Benchmark for LiOsO3 (R-3c)

Lattice constant a
- calculated, PBEsol: 5.092 Å
- calculated, PBE: 5.147 Å
- calculated, r²SCAN: 5.091 Å
- experiment: 5.064 Å (300 K, neutron powder diffraction)

Lattice constant c
- calculated, r²SCAN: 13.06 Å
- calculated, PBEsol: 13.01 Å
- calculated, PBE: 13.22 Å
- experiment: 13.211 Å (300 K, neutron powder diffraction)
- experiment: 13.224 Å (centrosymmetric R-3c, 300 K, neutron diffraction)